1. Cd5S3Te2 [Imm2], (100) surface plane, 6.5 Å film: DFT-PBEsol theoretical E_g 1.66 eV; vs lab value: CdS0.6Te0.4 (alloy): optical gap 1.54 eV (film, direct allowed transition, Tauc plot)
2. CV2 [Pbcn], (001) surface, 7.5 Å film: DFT (r2SCAN) theoretical E_g 0.00 eV; vs lab value: bulk VC0.5 (alloy, orthorhombic, Pbcn): band gap 0 eV (a metal, no gap)
3. GaSi2GeC3N [Pm]: hybrid DFT (HSE06) theoretical E_g 3.34 eV
4. Hf4NiSi [P4/mcc]: r2SCAN-L theoretical E_g 0.00 eV
5. Cu2Ni3Ge2 [R-3m], (10-11) surface plane, 10.1 Å film: DFT (LDA) theoretical E_g 0.00 eV
6. CrPd3 [Pm-3m]: hybrid DFT (HSE06) theoretical E_g 0.00 eV
7. Sn4PSe3 [I4/mmm]: hybrid DFT (HSE06) theoretical E_g 0.00 eV
8. Pt2CuAl [I4/mmm], (100) surface plane, 9.9 Å film: DFT (r2SCAN) theoretical E_g 0.00 eV
9. LuB12 [Fm-3m], (001) surface plane, 11.1 Å film: r2SCAN+rVV10 theoretical E_g 0.00 eV; vs lab value: bulk LuB12 (Fm-3m): band gap 0 eV (a metal, no gap)
10. Sr2Sn2Bi [Cmmm], (110) surface, 13.1 Å film: v2-sregTM theoretical E_g 0.00 eV
11. ScSbSeTe2 [C2/m]: MS1 theoretical E_g 0.88 eV
12. Si3GeC2 [Cmc2_1]: hybrid DFT (HSE06) theoretical E_g 1.86 eV
13. GaAlS3 [Pnma], (010) surface plane, 7.1 Å film: hybrid DFT (HSE06) theoretical E_g 3.81 eV
14. Ni4AgAl5 [P4/mmm], (110) surface plane, 6.1 Å film: hybrid DFT (HSE06) theoretical E_g 0.00 eV
15. C40 VSi2 [P6_422]: r2SCAN+rVV10 theoretical E_g 0.00 eV; vs lab value: band gap 0 eV (a metal, no gap)
16. YSc4Ni5 [P4/mmm]: SOGGA theoretical E_g 0.00 eV
17. ThS2 [Fm-3m], (110) surface plane, 11.7 Å film: HSE12s theoretical E_g 2.48 eV
18. AgIn2SbTe2 [Cmc21], (010) surface, 11.8 Å film: HISS theoretical E_g 1.48 eV
19. InGa2P3 [C2/m], (100) surface, 17.9 Å film: hybrid DFT (HSE06) theoretical E_g 1.15 eV
20. Fe4CoAl, thin film exposing the (110) face, about 8 Å thick, with Ga for the outermost Al: DFT (r2SCAN) theoretical E_g 0.00 eV
21. PtHg, thin film exposing the (110) face, about 8 Å thick, with Ag for the outermost Hg: hybrid DFT (HSE06) theoretical E_g 0.00 eV
22. Co3Ni2Ag [P-6m2]: HISS theoretical E_g 0.00 eV
23. ZrMoO4 [Cmmm], (100) surface, 10.0 Å film: HISS theoretical E_g 0.00 eV
24. Ti2WMoC4 [R3m], (11-20) surface plane, 4.6 Å film: hybrid DFT (HSE06) theoretical E_g 0.00 eV